LiCaAlN₂ [#10] was studied in HSEsol, where its formation energy per atom equals -1.13 eV/atom. Zn₄O(SeO₄)₃ (100) [#219] was studied in r2SCAN meta-GGA, where its E_surf equals 0.52 J m-2. Within r2SCAN meta-GGA, Sc2SbSe [P63/mmc] is found to have a ρ of 5.27 g/cm³, a decomposition energy ΔEd (compound minus competing phases) of 17 meV atom⁻¹, an E_coh of 4.76 eV/atom and a total DOS at the Fermi energy of 0.64 per eV per atom. Fe₇PtZr₈F₄₈ [#12] was studied in r2SCAN+U (remark: the magnetic order is undecided), where its magnetic moment per atom equals 0.06 μB/atom. Within r2SCAN+rVV10, Cd2RuCl6 [C2/m] is found to have an atomic volume of 23.0 Å^3/atom. WCoSi [#62] was studied in r2SCAN, from the Fermi surface, where its mean plasma frequency equals 2.08 eV. Within rev-vdW-DF2, TlSbO3 [R-3] is found to have an atomic volume of 18.1 Å^3/atom. In the lab, TlSbO3 (P6322) shows a volume of 17.40 Å³/atom (diffraction). Within r2SCAN meta-GGA, La₂Pt [#62] is found to have a formation energy per atom of -0.83 eV/atom.